DFT-LDA run on rutile-type O2Si finished: mh* (harmonic average over directions) = 1.203 mₑ
GGA-PBEsol run on InBN2 (space group P-4m2) finished: mh* (harmonic average over directions) = 0.302 mₑ, G_VRH = 114.1 GPa, Young's modulus (Voigt–Reuss–Hill average) = 291.7 GPa, stiffness matrix element C11 = 398.5 GPa, stiffness matrix element C12 = 73.12 GPa
WC run on MgSe2Zn (space group P3m1) finished: mh* (harmonic average over directions) = 0.331 mₑ
r²SCAN run on HgSe2Zn (space group P3m1) (remark: doubtful: the gap is so narrow that the bands may be inverted) finished: mh* (harmonic average over directions) = 0.085 mₑ
LAK run on O4SiTi (space group F-43m) (remark: doubtful) finished: mh* (harmonic average over directions) = 1.653 mₑ
GGA-PBE run on MgO, -2.4% biaxial strain parallel to (111) finished: mh* (harmonic average over directions) = 0.862 mₑ, total energy per atom referenced to zero strain = 14.12 meV per atom, average of the two in-plane principal stresses (tension taken as positive) = -10.06 GPa
GGA-PBE run on InP, uniaxial [001] strain of -2.25%, laterally clamped finished: mh* (harmonic average over directions) = 0.136 mₑ; vs measured: unstrained InP (zincblende, F-43m): hole mass 0.6 m_e
GGA-PBE run on Na2HCl (space group P4/mmm) finished: mh* (harmonic average over directions) = 1.364 mₑ
WC run on fluorite-type F2Sr, -1.5% biaxial strain parallel to (110) finished: mh* (harmonic average over directions) = 2.062 mₑ, total energy per atom referenced to zero strain = 2.941 meV per atom, average of the two in-plane principal stresses (tension taken as positive) = -1.961 GPa
GGA-PBEsol run on AlInN2 (space group R-3m), applied [1-100]–[0001] shear of +2.25% (remark: doubtful) finished: mh* (harmonic average over directions) = 0.681 mₑ
AM05 run on B3 BeSe finished: mh* (harmonic average over directions) = 0.355 mₑ
r²SCAN run on GeSi3 (space group P3m1), +1.6% (0001) biaxial strain, out-of-plane dimension fixed finished: mh* (harmonic average over directions) = 0.201 mₑ, total energy per atom referenced to zero strain = 7.453 meV per atom, average of the two in-plane principal stresses (tension taken as positive) = 3.551 GPa
GGA-PBEsol run on antifluorite Li2Te (space group Fm-3m) finished: mh* (harmonic average over directions) = 0.450 mₑ
GGA-PBE run on Na2HgO2 (space group I4/mmm) (remark: doubtful) finished: mh* (harmonic average over directions) = 1.928 mₑ
DFT-LDA run on B2NP (space group P3m1), +1.5% biaxial strain parallel to (0001) finished: mh* (harmonic average over directions) = 0.339 mₑ
GGA-PBEsol run on CaC2 (space group I4/mmm), at 5 GPa (remark: doubtful) finished: mh* (harmonic average over directions) = 2.131 mₑ
DFT-LDA run on BeHgS2 (space group P-4m2) finished: mh* (harmonic average over directions) = 0.300 mₑ, G_VRH = 32.15 GPa, Young's modulus (Voigt–Reuss–Hill average) = 85.30 GPa, stiffness matrix element C11 = 124.7 GPa, stiffness matrix element C12 = 42.86 GPa
GGA-PBEsol run on B3 AlP, -1.5% biaxial strain parallel to (001) finished: mh* (harmonic average over directions) = 0.347 mₑ, total energy per atom referenced to zero strain = 3.733 meV per atom, average of the two in-plane principal stresses (tension taken as positive) = -1.980 GPa
GGA-PBE run on rock salt PbSe (space group Fm-3m), uniaxial [001] strain of +3.6%, laterally clamped finished: mh* (harmonic average over directions) = 0.139 mₑ, total energy per atom referenced to zero strain = 11.69 meV per atom, σ_uniaxial (tensile > 0) = 3.289 GPa; vs measured: unstrained PbSe (Fm-3m): hole mass 0.34 m_e (300 K)
SCAN run on AlAsBN (space group R3m) finished: mh* (harmonic average over directions) = 0.305 mₑ
r²SCAN+rVV10 run on B1 CaS, +1% [001] uniaxial strain finished: mh* (harmonic average over directions) = 0.518 mₑ, total energy per atom referenced to zero strain = 1.006 meV per atom, σ_uniaxial (tensile > 0) = 1.299 GPa
DFT-LDA run on C2SiTi (space group P3m1), -1% [0001] uniaxial strain finished: mh* (harmonic average over directions) = 0.291 mₑ, total energy per atom referenced to zero strain = 0.394 meV per atom, σ_uniaxial (tensile > 0) = -0.995 GPa
optB86b-vdW run on Al2BP3 (space group I-4m2) finished: mh* (harmonic average over directions) = 0.342 mₑ
GGA-PBE run on rock salt SSr (space group Fm-3m), applied [001]–[110] shear of +4.5% finished: mh* (harmonic average over directions) = 0.557 mₑ, total energy per atom referenced to zero strain = 4.751 meV per atom, shear stress component = 1.208 GPa
GGA-PBEsol run on BN (space group F-43m), +1.2% uniaxial strain along [110] finished: mh* (harmonic average over directions) = 0.569 mₑ, total energy per atom referenced to zero strain = 2.075 meV per atom, σ_uniaxial (tensile > 0) = 10.46 GPa
TASK run on hexagonal CdS, P = 2 GPa finished: mh* (harmonic average over directions) = 0.475 mₑ; vs measured: CdS (wurtzite, P63mc) at ambient pressure: hole mass 0.8 m_e
rSCAN run on rock-salt NaCl (space group Fm-3m) finished: mh* (harmonic average over directions) = 1.314 mₑ
GGA-PBEsol run on BeTe (space group F-43m) finished: mh* (harmonic average over directions) = 0.276 mₑ, G_VRH = 41.51 GPa, Young's modulus (Voigt–Reuss–Hill average) = 101.5 GPa, stiffness matrix element C11 = 100.8 GPa, stiffness matrix element C12 = 40.90 GPa; vs measured: BeTe (F-43m): C11 89 GPa (film, Raman frequencies of folded acoustic phonons)
GGA-PBEsol run on CuAu-ordered AlGaN2 (space group P-4m2), +0.8% biaxial strain parallel to (001) finished: mh* (harmonic average over directions) = 0.512 mₑ, G_VRH = 111.0 GPa, Young's modulus (Voigt–Reuss–Hill average) = 278.5 GPa, stiffness matrix element C11 = 373.4 GPa, stiffness matrix element C12 = 49.88 GPa
GGA-PBEsol run on cristobalite-type AsBO4 (remark: doubtful) finished: mh* (harmonic average over directions) = 2.159 mₑ
GGA-PBE run on alpha-GeTe (space group R3m), +1% biaxial strain parallel to (0001) finished: mh* (harmonic average over directions) = 0.223 mₑ, total energy per atom referenced to zero strain = 1.532 meV per atom, average of the two in-plane principal stresses (tension taken as positive) = 0.851 GPa; vs measured: GeTe (R3m): hole mass 0.3 m_e (2e+20 carriers per cm³, density-of-states)
GGA-PBE run on SeZn, P = 0.5 GPa finished: mh* (harmonic average over directions) = 0.220 mₑ; vs measured: SeZn (zincblende, F-43m) at ambient pressure: hole mass 0.6 m_e